First-principles data

With WC, we obtain for NbO8TiV2 [Cmm2] a calculated bandgap energy of 0.00 eV.

Calculations on Ta2W2Se5Te3 [P3m1] (-2.25% biaxial strain in the (0001) plane) with PBE+SOC (remark: doubtful: the average over energy may be far from the value at the Fermi level itself, and can even change the other way) yield a density of states N(E) averaged over approximately EF ± 0.4 eV of 0.431 states/eV per atom.

Calculations on Ni3RuSn4 [R3] with DFT (r2SCAN) yield a density of states N(E) averaged over approximately EF ± 0.2 eV of 0.459 states/eV per atom.

With PBE+U, we obtain for EuNi2Si [Pnma] a total magnetic moment per atom of 1.74 μ_B/atom.

With MACE-MPA-0+D3(BJ) (machine-learned potential), we obtain for ordered In0.5Al0.5N [P-4m2] a cell volume per atom of 12.7 Å³ per atom.

With rVV10, we obtain for HfPtS4 [C2/m] a calculated bandgap energy of 0.39 eV.

With DFT-PBEsol, we obtain for gamma-Co2O4Si (FM spin arrangement) a density of states N(E) averaged over approximately EF ± 0.4 eV of 0.547 states/eV per atom, a spin polarization P close to the Fermi level of -99.23 % and a maximum local spin moment of 2.530 μ_B. Experiment gives Co2O4Si (olivine, Pnma) an ordered moment of 3.86 μB (single crystal, for Co, 2.5 K, Co1 site (0,0,0), total moment, single-crystal neutron diffraction).

Calculations on full-Heusler Co2GaMn with DFT-PBEsol yield an elastic tensor component C12 of 189.3 GPa, an elastic tensor component C44 of 159.8 GPa, a maximum local spin moment of 2.659 μ_B, a Poisson's ratio (Hill) of 0.309, a longitudinal sound speed in the polycrystalline material of 6.204 km s⁻¹ and a transverse acoustic velocity vT in polycrystalline form of 3.263 km s⁻¹. Measurements on Co2GaMn (Fm-3m) find an ordered moment of 3 μB (L21, for Mn).

Calculations on ordered Sc0.6In0.4N [R-3m] (under uniaxial strain of -3.6% in the [0001] direction) with PET-OMat-S+D3(BJ) (machine-learned potential) yield a cell volume per atom of 11.6 Å³ per atom.

Calculations on ClLi4P [R-3m] with WC yield an electron effective mass m* of 0.32 m0.

Calculations on Hf2Nb2TiC5 [I4mm] (at 8 GPa) with DFT-PBEsol yield a calculated bandgap energy of 0.00 eV.

With DFT-PBEsol, we obtain for CPbSnV [P3m1] (in the unit cell of PbSiCSn) a total magnetic moment per atom of 0.38 μ_B/atom.

Calculations on rutile SnO2 [P42/mnm] (+2.4% biaxial strain in the (110) plane) with WC (remark: doubtful: the gap is so narrow that the bands may be crossed or inverted) yield a calculated Eg^dir of 0.093 eV. Experimentally, unstrained SnO2 (P42/mnm) has a band gap of 3.47 eV (298 K).

Calculations on AgNiSi4 [P4/mmm] ((001) plane strained biaxially by -3%, remaining dimensions unchanged) with DFT-PBEsol yield a mean NN distance of 2.355 Å, a shortest bond length from Ag to its first coordination sphere of 2.596 Å and a distance from Ag to its farthest first-shell neighbor of 2.596 Å.

Calculations on TiVO3 [R-3] (+1% biaxial strain in the (0001) plane) with DFT-PBE (remark: not the ground state) yield a total magnetic moment per atom of 0.27 μ_B/atom.

Calculations on CGe5 [P-62m] with MACE-MPA-0 (machine-learned potential) yield a softest optical mode frequency at q = 0 (negative if unstable) of 71.81 cm⁻¹.

Calculations on BaS2 [C2/c] with DFT-PBEsol yield a cell volume per atom of 28.2 Å³ per atom. Experiment gives it a volume of 29.04 Å³/atom (diffraction).

Calculations on ordered Hf0.2Ti0.8Se2 [P-3m1] ((0001) biaxial strain, ε = +1.6%) with DFT (r2SCAN) (remark: doubtful: the average over energy may be far from the value at the Fermi level itself, and can even change the other way) yield a density of states N(E) averaged over approximately EF ± 0.4 eV of 0.214 states/eV per atom.

With DFT-PBEsol, we obtain for Ba2NaO6Os [Fm-3m] a calculated bandgap energy of 0.00 eV.

Calculations on FeNi3 [R-3m] with DFT (r2SCAN) yield a density of states N(E) averaged over approximately EF ± 0.2 eV of 0.915 states/eV per atom, an average Fermi velocity of 3.496 10⁵ m/s, a spin polarization P close to the Fermi level of -70.14 % and a maximum local spin moment of 2.801 μ_B. In the lab, FeNi3 (Cu3Au type (L1_2), Pm-3m) shows an ordered moment of 2.97 μB (for Fe, 298 K, neutron diffraction and magnetization).

Calculations on hexagonal B2Re with DFT (LDA) yield a calculated bandgap energy of 0.00 eV.

With DFT-PBE, we obtain for Ge [P43212] (+2.4% uniaxial strain along [110]) (remark: doubtful: the k-points may have missed a band edge, or a crossing of bands) a calculated Eg^dir of 0.246 eV.

Calculations on AlB2-type B2Hf with DFT-PBEsol yield a density of states N(E) averaged over approximately EF ± 0.2 eV of 0.099 states/eV per atom, a ħω_p (directional average) of 4.756 eV, a basal-plane Drude plasma energy ħω_p of 4.831 eV, a Drude plasma energy ħω_p along the c axis of 4.604 eV, a direction-averaged resistivity scaling figure of merit (ρ0λ) of 21.49 10⁻¹⁶ Ω m² and an in-plane ρλ product of 20.87 10⁻¹⁶ Ω m².

With DFT (LDA), we obtain for GaPS2Te2 [C2] (remark: doubtful: it includes the strain energy of another functional's geometry) an enthalpy of formation of -0.17 eV/atom.

Calculations on ordered NaTa0.5Nb0.5O3 [R3] with RPBE yield a cell volume per atom of 12.7 Å³ per atom.

With DFT-PBEsol, we obtain for O6SnSr2Ti [I4/m] (under uniaxial strain of +1.5% in the [001] direction) a mean transverse normal strain of -0.444 %.

Calculations on HfS3 [P21/m] (+4.5% biaxial strain in the (001) plane, other dimensions held) with DFT (LDA) yield an elastic strain energy of 36.63 meV/atom and an average in-plane normal stress (+ tensile, − compressive) of 6.450 GPa.

With DFT (LDA), we obtain for SnTeZr [P4/nmm] (in the unit cell of ZrGeTe) a density of states N(E) averaged over approximately EF ± 0.2 eV of 0.266 states/eV per atom, a G_VRH of 88.15 GPa, a Young's modulus E in the Hill approximation of 222.2 GPa, an elastic tensor component C11 of 243.2 GPa, an elastic tensor component C12 of 140.3 GPa and an elastic tensor component C13 of 93.55 GPa.

With SCAN, we obtain for MoReTe4 [P-6m2] a density of states N(E) averaged over approximately EF ± 0.2 eV of 0.567 states/eV per atom.

With DFT-PBEsol, we obtain for BrCu2N [P-4m2] a cell volume per atom of 15.8 Å³ per atom.

Calculations on Ir2Cu3Al3 [C2/m] with WC yield a density of states N(E) averaged over approximately EF ± 0.2 eV of 0.305 states/eV per atom.

Calculations on B8MnW [P2/m] with DFT-PBE yield a density of states N(E) averaged over approximately EF ± 0.2 eV of 0.134 states/eV per atom, a spin polarization P close to the Fermi level of 14.20 % and a maximum local spin moment of 0.675 μ_B.